According to r²SCAN+U+rVV10, triclinic Fe2(C2O4)(HPO4)2·2H2O (space group No. 2) has a nearest neighbours (H–O) of 0.98 Å, a nearest neighbours (C–O) of 1.25 Å, a nearest neighbours (P–O) of 1.51 Å and a nearest neighbours (Fe–O) of 1.90 Å.
At the r2SCAN meta-GGA level, monoclinic Ca3Zn2Ge4 (space group No. 12) shows a nearest neighbours (Zn–Ge) of 2.52 Å and a nearest neighbours (Ca–Ge) of 2.96 Å.
At the r2SCAN meta-GGA level, monoclinic AgIrCl2F4 (space group No. 12) shows an electrons per atom (filled shells, Ag 4d) of 9.8, a band centre from the Fermi level (filled shells, Ag 4d) of -1.99 eV, an electrons per atom (filled shells, Ir 5d) of 6.4, a band centre from the Fermi level (filled shells, Ir 5d) of -4.19 eV, an electrons per atom (filled shells, Cl 3p) of 5.3 and a band centre from the Fermi level (filled shells, Cl 3p) of -3.00 eV.
According to r²SCAN+rVV10, C14H10Cl2Fe2O4Si (space group C2/c) has a quadrupole coupling size (Cl) of 34.7 MHz and a highest NQR line (Cl) of 17.4 MHz.
According to r2SCAN meta-GGA, tetragonal SmTiGe (space group No. 139) has a reflectance (450 nm) of 39 %, a reflectance (550 nm) of 48 %, a reflectance (633 nm) of 49 % and a reflectance (650 nm) of 49 %.
According to r²SCAN shifted to the HSE06 gap, BaAlRuO6 (space group P312) has a refractive index at long wavelengths of 2.42, an electronic permittivity of 5.87, a refractive index at 589 nm of 2.70, a birefringence at long wavelengths of 0.094, a birefringence at 589 nm of 0.387 and an onset of direct absorption at 1 per μm of 1.83 eV.
According to r²SCAN+rVV10, orthorhombic SrSn2Se4 (space group No. 62) has a volume of 33 Å³ per atom. Measurements on SrSn2Se4 (Fdd2) find a volume of 28.99 Å³/atom (293 K, diffraction).
According to r²SCAN+rVV10, monoclinic K2NaAcCl6 (space group No. 14) has a mean Bader basin volume (K) of 21.7 Å³, a mean Bader basin volume (Na) of 9.2 Å³, a mean Bader basin volume (Ac) of 24.2 Å³ and a mean Bader basin volume (Cl) of 37.1 Å³.
At the r2SCAN meta-GGA level, monoclinic Ca2Zn2Ga (space group No. 12) shows an interband ε2 (0.5 eV) of 66, an interband ε2 (0.75 eV) of 43, an interband ε2 (1 eV) of 31, an interband ε2 (1.25 eV) of 23, an interband ε2 (1.5 eV) of 23 and an interband ε2 (2 eV) of 16.
At the r²SCAN+rVV10 level, monoclinic RbCuZrSe3 (space group No. 11) shows an electron density of states mass of 1.3 m_e, an effective density of conduction states at 300 K of 3.8e+19 per cm³, a distance to the next conduction band of 0.16 eV, a hole mass of 0.86 m_e, a hole density of states mass of 1.8 m_e and an effective density of valence states at 300 K of 6.1e+19 per cm³.
At the r2SCAN meta-GGA level, tetragonal RuRh5Pt2 (space group No. 139) shows a mean Bader charge (Ru) of 0.26 e, a mean Bader charge (Rh) of 0.04 e and a mean Bader charge (Pt) of -0.23 e.
At the r²SCAN + SOC level, tetragonal Ba5Al3F19 (space group No. 87) shows a valence spin splitting of 0.00 meV, a valence spin splitting coefficient α of 0.00 eV Å, a conduction spin splitting of 0.00 meV and a conduction spin splitting coefficient α of 0.00 eV Å.
According to r²SCAN+rVV10, orthorhombic C2H5Cl3O (space group No. 29) has a nearest neighbours (H–O) of 0.99 Å, a nearest neighbours (C–H) of 1.09 Å and a nearest neighbours (C–Cl) of 1.77 Å.
According to r2SCAN meta-GGA, tetragonal TiPd14Ag (space group No. 123) has a formation energy of -0.2 eV per atom.
According to r²SCAN+rVV10, RbAg2ZrBr8 (space group P-1) has a formation energy of -1.1 eV per atom.
According to r²SCAN+rVV10, orthorhombic Ba2ZnAsP (space group No. 59) has an electrons per atom (filled shells, As 4p) of 4.9, a band centre from the valence band top (filled shells, As 4p) of -1.62 eV, an electrons per atom (filled shells, P 3p) of 4.8 and a band centre from the valence band top (filled shells, P 3p) of -2.30 eV.